First-principles data

Q: What does HSE06 + spin-orbit coupling give for the interface of In$_{0.125}$Al$_{0.5625}$Ga$_{0.3125}$N with Al$_x$Ga$_{1-x}$N (x = 0.125) on a (10$\bar{1}$0) GaN substrate?
A: The electron barrier from the first layer into the second is -0.0708 eV, the calculated first layer's gap is 3.71 eV and the calculated second layer's gap is 3.42 eV.

Task: estimate the HSE06 + spin-orbit coupling result for ZnTe/Hg0.0625Zn0.875Mg0.0625Te on ZnTe(001).
Answer: electron barrier from the first layer into the second -0.159 eV, hole barrier from the first layer into the second -0.0267 eV, calculated first layer's gap 1.99 eV and calculated second layer's gap 1.80 eV

Q: What does r2SCAN+rVV10 with HSE06 band edges give for cubic TiN(100)/half-Heusler ThNiSn(100) (remark: this method failed a lab check: a barrier's change between two metals on one substrate)?
A: The electron barrier is -0.0731 eV and the hole barrier is 0.305 eV.

Q: What does a dielectric-dependent hybrid + spin-orbit coupling give for β-Al1.25Ga0.75O3/β-Al0.5Ga1.5O3 on β-AlGaO3(010) (remark: this method failed a lab check: barrier for holes)?
A: The hole barrier from the first layer into the second is -0.141 eV.

Task: estimate the r2SCAN result for Ni$_2$HfSb (P6$_3$/mmc).
Answer: density 11.15 g/cm³, cohesive energy 5.09 eV/atom and states at Fermi level 0.66 per eV per atom

Q: What does r2SCAN+rVV10 with HSE06 band edges give for the tetragonal CuInS$_2$(101)/tetragonal AlInAs$_2$(100) [zincblende (110)] interface?
A: The valence offset (film less substrate) is -0.374 eV and the conduction offset (film less substrate) is -0.584 eV.

Q: What does r2SCAN+rVV10 with HSE06 band edges give for a PtTe$_2$/In2Se3-oct van der Waals heterostructure (remark: unreliable, as it has next to no gap)?
A: The electron barrier from the lower sheet into the upper is 1.08 eV.

Task: estimate the r2SCAN+rVV10 result for tetragonal InGaSb$_2$(100) [zincblende (110)] deposited on orthorhombic Bi$_2$SiO$_5$(110).
Answer: work of separation 0.526 J/m², shortest distance across 2.09 Å and interface dipole 1.56 eV

Q: What does r2SCAN+rVV10 give for a LaOCl/BiITe van der Waals heterostructure?
A: The binding energy is 10.3 meV/Å², the spacing is 3.52 Å and the interface dipole is -0.0587 eV.

Q: What does r2SCAN+D4 give for BiGeTe3 (P-31m)?
A: The volume is 34.5 Å³/atom.

Task: estimate the HSE06 + spin-orbit coupling result for the interface of InAs with In$_x$Ga$_{1-x}$As (x = 0.1875) on a (001) In$_{0.625}$Al$_{0.375}$As substrate.
Answer: electron barrier from the first layer into the second 0.226 eV, hole barrier from the first layer into the second -0.0291 eV, calculated first layer's gap 0.319 eV and calculated second layer's gap 0.516 eV

Q: What does r2SCAN+rVV10 with HSE06 band edges give for the trigonal CaCd$_2$Sb$_2$(0001)/rhombohedral SbI$_3$(0001) interface?
A: The valence offset (film less substrate) is 2.19 eV and the conduction offset (film less substrate) is 0.577 eV.

Q: What does r2SCAN give for Ti$_2$CuGa (Fm$\bar{3}$m)?
A: The volume is 14.9 Å³/atom.

Q: What does r2SCAN+rVV10 with HSE06 band edges give for hexagonal Mg(10$\bar{1}$0)/triclinic Fe$_3$Al$_2$Si$_3$(001) (remark: this method failed a lab check: a barrier's change between two metals on one substrate)?
A: The electron barrier is 0.812 eV and the hole barrier is 0.193 eV.

Q: What does HSE06 + spin-orbit coupling give for the interface of ZnS$_{1-x}$Te$_x$ (x = 0.5625) with AlAs$_{1-x}$Sb$_x$ (x = 0.375) on a (110) AlAs$_{0.625}$Sb$_{0.375}$ substrate (remark: this method failed a lab check: barrier for electrons)?
A: The electron barrier from the first layer into the second is 0.134 eV.

Task: estimate the r2SCAN+rVV10 with HSE06 band edges result for the single-layer ZrNCl/Os(0001) interface (remark: this method failed a lab check: a barrier's change between two contacts, against spectra).
Answer: electron barrier 0.364 eV and hole barrier 2.52 eV

Task: estimate the r2SCAN+rVV10 result for Aea2 Si2CN4(100) on F-43m BAs(110).
Answer: work of separation 1.32 J/m², shortest distance across 1.57 Å and interface dipole -0.205 eV

Q: What does r2SCAN give for Ba4ZrTi3O12 (I4mm)?
A: The magnetic moment is 0.00 μB/atom.

Task: estimate the r2SCAN result for Ni2Si (Pnma).
Answer: volume 10.7 Å³/atom
When it is measured, the volume is 10.87 Å³/atom (diffraction).

Task: estimate the r2SCAN result for AuAl$_2$/AlGaAs$_2$(001).
Answer: interface energy 0.974 J/m²

Task: estimate the r2SCAN+rVV10 with HSE06 band edges result for YOBr on Bi2Te3.
Answer: electron barrier from the lower sheet into the upper 2.84 eV

Q: What does HSE06 + spin-orbit coupling give for Zn0.4375Mg0.5625S/Zn0.625Cd0.375Se on Zn0.875Mg0.125Se(110)?
A: The electron barrier from the first layer into the second is -0.576 eV, the hole barrier from the first layer into the second is -1.16 eV, the calculated first layer's gap is 3.57 eV and the calculated second layer's gap is 1.83 eV.

Task: estimate the r2SCAN+rVV10 with HSE06 band edges result for cubic TiN(100)/tetragonal CdZnTe$_2$(112) [zincblende (110)] (remark: this method failed a lab check: a barrier's change between two metals on one substrate).
Answer: electron barrier 0.773 eV and hole barrier 0.756 eV

Q: What does r2SCAN+rVV10 give for P6422 TaSi2(10-10) on Pnnm CaBr2(110) (remark: this method failed a lab check: work of separation)?
A: The work of separation is 0.734 J/m².

Q: What does r2SCAN+rVV10 give for hexagonal GaN(10$\bar{1}$0) deposited on rhombohedral AlF$_3$(01$\bar{1}$2)?
A: The work of separation is 0.990 J/m², the shortest distance across is 1.89 Å and the interface dipole is -1.80 eV.

Q: What does r2SCAN+rVV10 give for P4mm BaTiO3(110) on R-3m Ba3V2O8(01-12)?
A: The work of separation is 1.21 J/m², the shortest distance across is 2.30 Å and the interface dipole is 0.453 eV.

Q: What does r2SCAN+rVV10 give for trigonal Pr$_2$O$_3$(0001) deposited on tetragonal BaTiO$_3$(100)?
A: The work of separation is 1.62 J/m², the shortest distance across is 1.79 Å and the interface dipole is -0.650 eV.

Task: estimate the r2SCAN+rVV10 result for cubic RbI(100) deposited on hexagonal ZnO(10$\bar{1}$0).
Answer: work of separation 0.720 J/m², shortest distance across 2.69 Å and interface dipole -1.43 eV

Q: What does r2SCAN+rVV10 with HSE06 band edges give for tetragonal potassium tetrachloroplatinate (111) contacted by cubic zirconium nitride (100) (remark: this method failed a lab check: a barrier's change between two metals on one substrate)?
A: The electron barrier is 0.517 eV and the hole barrier is 2.55 eV.

Q: What does r2SCAN+rVV10 with HSE06 band edges give for P21/c HfO2(10-1) on P21 Te2O5(001)?
A: The valence offset (film less substrate) is 0.0326 eV and the conduction offset (film less substrate) is 2.36 eV.

Q: What does r2SCAN+rVV10 give for tetragonal TiAl$_3$(101) deposited on orthorhombic Ca$_2$SnO$_4$(010)?
A: The shortest distance across is 1.76 Å and the interface dipole is 0.560 eV.

Task: estimate the r2SCAN+rVV10 result for tetragonal Cu$_2$CdGeSe$_4$(001) deposited on cubic AlAs(100).
Answer: work of separation 1.43 J/m², shortest distance across 2.34 Å and interface dipole -1.15 eV